DFT (PBEsol) predicts that a C atom occupying a N lattice site (next to 1 Nb and 3 Ti) in NbTiN2 (P3m1) (5.56% C) has a lattice constant a of 3.229 Å, a lattice constant c of 5.518 Å, a mean distance from the doped site to its 4 nearest neighbours of 2.060 Å and a change in volume per atom of 1.047 %.

DFT (PBE) predicts that a (100) film of CaN2 (about 9 Å thick) has a lattice constant a of 3.614 Å, a lattice constant b of 5.965 Å, a mean distance to the nearest neighbour of 1.625 Å and a height between the outermost atoms of 7.415 Å.

rVV10 predicts that a Sn atom occupying a Bi lattice site (site 1 of 2) in GeBi2Te4 (R3m) (under -1.5% of biaxial strain in the (0001) plane (on the ordered crystal's own axes), 1 in 8) has a lattice constant a of 4.357 Å, a lattice constant c of 42.86 Å, a mean distance from the doped site to its 6 nearest neighbours of 3.196 Å and a change in volume per atom of -0.288 %.

Measurements on ScAuGe (P63mc) find a = 4.308 Å (Guinier powder X-ray diffraction). DFT (PBEsol) gives ScAuGe (P63mc) a lattice constant a of 4.315 Å, a lattice constant c of 6.792 Å, a density of 9.538 g/cm³, a mean distance to the nearest neighbour of 2.662 Å and a shortest distance between two atoms of 2.580 Å.

DFT (PBE) gives a Zr atom occupying a Hf lattice site (next to 4 N and 2 O) in Hf5N5O2 (C2/m) (1 in 15) a lattice constant a of 10.45 Å, a lattice constant b of 3.079 Å, a lattice constant c of 9.153 Å, a mean distance from the doped site to its 6 nearest neighbours of 2.193 Å and a change in volume per atom of 0.168 %.

DFT (PBEsol) predicts that an Al atom occupying a Mg lattice site in MgZnO2 (Pmn2_1) (under +2% of biaxial strain in the (001) plane ({0001} on the underlying hexagonal axes), 12.5% Al) has a lattice constant a of 3.334 Å, a lattice constant b of 5.719 Å, a lattice constant c of 5.061 Å, a mean distance from the doped site to its 4 nearest neighbours of 1.813 Å and a change in volume per atom of 0.529 %.

PBE+D3(BJ) gives an As atom occupying a S lattice site (site 1 of 2) in ZrSnS2Se2 (P3m1) (25% As) a lattice constant a of 3.685 Å, a lattice constant c of 12.18 Å, a mean distance from the doped site to its 3 nearest neighbours of 2.811 Å and a change in volume per atom of 0.915 %.

DFT (PBE) gives Zn substituting for Bi (site 1 of 2) in ScBi2FeO6 (R3) (1 in 6) a lattice constant a of 5.621 Å, a lattice constant c of 14.23 Å, a mean distance from the doped site to its 6 nearest neighbours of 2.277 Å and a change in volume per atom of -4.418 %.